Computed values

Q: What does r²SCAN+D3(BJ) give for Mo₂VReS₈ in Imm2 (-1.2% biaxial strain parallel to (010))?
A: The cell parameter a is 3.103 Å, the length of lattice vector b is 24.68 Å, the unit-cell parameter c is 5.384 Å, the calculated density is 5.521 g cm⁻³, the mean distance to the closest neighbouring atom is 2.362 Å and the shortest Re–X distance (X in the first shell) is 2.361 Å.

Task: estimate the DFT-r2SCAN result for Sr₂Mo₂CP₂ in C2/m (+1% biaxial strain parallel to (100)).
Answer: density of states N(E) averaged over approximately EF ± 0.2 eV 0.658 states/eV per atom, strain energy per atom 1.339 meV per atom and mean biaxial stress (tension positive) 1.138 GPa

Task: estimate the evGW0@PBEsol result for Ga₃N₂P in Cmc2₁.
Answer: calculated lowest direct band-gap energy E_dir 2.863 eV

Q: What does PET-OMAD-S+D3(BJ) (machine-learned potential) give for c-TiS₂?
A: The E_f is -1.5 eV/atom.
Experimentally, TiS2 (P-3m1) has a formation enthalpy of -407 kJ/mol (powder, thermochemical tables of Kubaschewski et al.).

Q: What does BEEF-vdW give for ordered Al₀.₂₅Ga₀.₇₅SnSe in Pm (remark: doubtful: it includes the strain energy of another functional's geometry)?
A: The E_f is -0.2 eV/atom.

Q: What does vdW-DF-cx give for ordered Mg₀.₅Hg₀.₂₅Zn₀.₂₅Te in Cm?
A: The mean atomic volume is 33 A^3/atom.

Q: What does PET-OMAD-S (machine-learned potential) give for BeHgZn₃Te₅ in Imm2?
A: The arithmetic mean of the Voigt and Reuss shear moduli is 21.85 GPa, the E_VRH is 57.06 GPa, the Poisson's ratio (Voigt–Reuss–Hill average) is 0.306, the polycrystalline P-wave velocity is 3.552 km s⁻¹, the shear sound speed (polycrystalline) is 1.878 km s⁻¹ and the Debye temperature from elastic constants is 205.9 K.

Q: What does DFT-r2SCAN give for Nb₂Co₃ in I4/mmm (remark: doubtful: a missing or small moment may come from starting with too little spin, or none)?
A: The E_f is 0.1 eV/atom.

Task: estimate the DFT-r2SCAN result for ZnIn4P4Te in R3m.
Answer: hole effective mass mh* harmonically averaged over directions 0.202 mₑ

Task: estimate the DFT (LDA) result for Ni₂CoCuIn₂ in P3m1.
Answer: density of states N(E) averaged over approximately EF ± 0.2 eV 0.697 states/eV per atom, spin polarisation near the Fermi level -2.86 % and largest on-site spin moment 0.339 μ_B

Q: What does MACE-MPA-0+D3(BJ) (machine-learned potential) give for BeZn4Se4Te in R3m?
A: The incompressibility is 66 GPa.

Q: What does DFT (LDA) give for Sr2OTe in P4/nmm?
A: The hole effective mass mh* harmonically averaged over directions is 0.586 mₑ.

Task: estimate the DFT-HSE06 result for Ba₂Ca₄TiO₈ in I4/mmm (constrained to the Ba₂Sr₄TiO₈ lattice).
Answer: strong-absorption onset (α = 10 μm⁻¹) 4.643 eV, power reflection coefficient at 589 nm 10.04 %, RI at 589 nm 1.928, k (589 nm) 0.000, RI at 193 nm 2.066 and k (193 nm) 0.525

Q: What does MACE-MPA-0 (machine-learned potential) give for Pb₃Cd₃SeTe₅ in Cm?
A: The incompressibility is 16 GPa.

Q: What does DFT-PBEsol give for Cs4KCuO2Se in P4/mmm?
A: The arithmetic mean of the Voigt and Reuss shear moduli is 8.08 GPa, the E_VRH is 21.62 GPa, the elastic tensor component C11 is 39.04 GPa, the elastic tensor component C12 is 9.83 GPa and the elastic tensor component C13 is 13.35 GPa.

Task: estimate the DFT-r2SCAN result for Zr₃Rh in Pm3̄n.
Answer: mean atomic volume 20 A^3/atom

Q: What does evGW@r²SCAN give for LaCuOTe in P4/nmm?
A: The calculated lowest direct band-gap energy E_dir is 3.043 eV.
When LaCuOTe (P4/nmm) is measured, the band gap is 2.31 eV (298 K, bulk sample).

Q: What does DFT (LDA) give for AgCd₂InS₄ in Cm?
A: The E_f is -0.6 eV/atom.

Task: estimate the r²SCAN+D3(BJ) result for Au₃Ga₃Se₄Te₂ in Cm (constrained to the In₃Ga₃Se₄Te₂ lattice).
Answer: mean distance to the closest neighbouring atom 2.479 Å and mean bond length between the Au site and its 4 nearest neighbours 2.765 Å

Q: What does HSE06@PBE give for an ultrathin sheet of Sn₃TeSeS₄ (remark: doubtful)?
A: The EA is 4.8 eV.

Q: What does DFT-HSE06 give for Mg₃Hg₄Se₂Te₅ in R3m (-0.8% uniaxial deformation along [0001])?
A: The mean lateral strain ε_lat is 0.214 %.

Q: What does TPSS give for ZrSe2 in R-3m?
A: The calculated lowest direct band-gap energy E_dir is 1.155 eV.
As measured, ZrSe2 (P-3m1) has a smallest direct gap of 1.61 eV.

Task: estimate the DFT-HSE06 result for coesite (SiO₂).
Answer: calculated lowest direct band-gap energy E_dir 7.820 eV and median optical transition energy 15.59 eV
As measured, SiO2 (P42/mnm) has an optical gap of 8.75 eV (single crystal, 290 K, optical absorption threshold).

Task: estimate the WC result for FeIn in P6/mmm (spins 120° order).
Answer: calculated band gap 0.0 eV

Q: What does BEEF-vdW give for Zr₂Fe₃Ni in R3̄m (remark: not the ground state; doubtful)?
A: The E_f is -0.3 eV/atom.

Task: estimate the DFT-r2SCAN result for Zr₅Ni₂Rh in P4̄m2.
Answer: E_f -0.2 eV/atom

Q: What does PET-OMat-S (machine-learned potential) give for μ-Ta₆Ni₇?
A: The mean atomic volume is 14 A^3/atom.

Q: What does DFT-HSE06 give for UMo₂ in Cmcm?
A: The calculated band gap is 0.0 eV.

Q: What does HSEsol give for ZrMo₂O₈ in C2/m?
A: The calculated band gap is 4.3 eV.

Task: estimate the r²SCAN+D3(BJ) result for VW₄S₉Te in R3m.
Answer: density of states N(E) averaged over approximately EF ± 0.4 eV 0.112 states/eV per atom, spin polarisation near the Fermi level -37.90 % and largest on-site spin moment 0.986 μ_B

Task: estimate the DFT-HSE06 result for Ir5CuAl4 in P4/mmm.
Answer: calculated band gap 0.0 eV

Task: estimate the DFT-r2SCAN result for Ag₂SiS₃ in P2₁/c (+3% biaxial strain parallel to (001)).
Answer: hole effective mass mh* harmonically averaged over directions 1.800 mₑ, strain energy per atom 6.485 meV per atom and mean biaxial stress (tension positive) 1.618 GPa